{"formula": "FeTeS", "sg": "Pmn21", "case": "+2.25% shear strain between [001] and [100]", "xc": "r²SCAN", "theoretical smallest direct gap [eV]": 0.821}
{"formula": "trigonal ordered In0.125Ga0.875P", "sg": "P3m1", "case": "+2% biaxial strain in the (0001) plane", "xc": "GGA-PBE", "theoretical smallest direct gap [eV]": 0.774}
{"formula": "GeSi2", "sg": "Cm", "xc": "GGA-PBE", "theoretical smallest direct gap [eV]": 0.891}
{"formula": "cubic ordered Al0.75In0.25As", "sg": "P-43m", "xc": "r²SCAN", "theoretical smallest direct gap [eV]": 1.882}
{"formula": "ZrS2", "case": "atomically thin sheet, +1% biaxial strain in its plane", "xc": "HSE06@PBE", "theoretical smallest direct gap [eV]": 2.911}
{"formula": "tetragonal ordered Sr0.5Ba0.5TiO3", "sg": "P4/mmm", "case": "-1% biaxial strain in the (001) plane", "experiment": "Sr0.5Ba0.5TiO3 (alloy, Pm-3m): smallest direct gap 3.96 eV (film, optical transmittance)", "xc": "PBE0", "theoretical smallest direct gap [eV]": 4.268}
{"formula": "TaIrO4", "sg": "P21/c", "xc": "vdW-DF-cx", "theoretical smallest direct gap [eV]": 0.768}
{"formula": "orthorhombic ZnTiO2Cl2", "sg": "Pmm2", "case": "on the lattice of CdTiO2Cl2", "xc": "GW (G₀W₀@PBE)", "theoretical smallest direct gap [eV]": 4.491}
{"formula": "ordered SnS0.5Se1.5", "case": "atomically thin sheet", "xc": "HSE", "theoretical smallest direct gap [eV]": 1.561}
{"formula": "hexagonal AcN", "sg": "P6_3mc", "case": "+1.5% biaxial strain in the (0001) plane, other dimensions held", "xc": "TPSS", "theoretical smallest direct gap [eV]": 0.669}
{"formula": "In2GaAlO6", "sg": "P-6m2", "case": "+1% biaxial strain in the (0001) plane, other dimensions held", "xc": "PBE0@PBE", "theoretical smallest direct gap [eV]": 4.006}
{"formula": "orthorhombic PbZrO3", "sg": "Amm2", "case": "-1.5% uniaxial strain along [010]", "xc": "HSE06@PBE", "theoretical smallest direct gap [eV]": 3.925}
{"formula": "monoclinic Rb2GeSe3", "sg": "C2/m", "xc": "GGA-PBEsol", "theoretical smallest direct gap [eV]": 1.518}
{"formula": "orthorhombic SrPbSn2O6", "sg": "Amm2", "case": "-1.5% uniaxial strain along [010]", "xc": "PBE+D3(BJ)", "theoretical smallest direct gap [eV]": 1.962}
{"formula": "wurtzite ZnO", "experiment": "band gap 3.37 eV (300 K)", "xc": "GW (G₀W₀@PBE)", "theoretical smallest direct gap [eV]": 1.616}
{"formula": "rhombohedral LiSbO2", "sg": "R-3m", "xc": "PBE+D3(BJ)", "theoretical smallest direct gap [eV]": 1.100}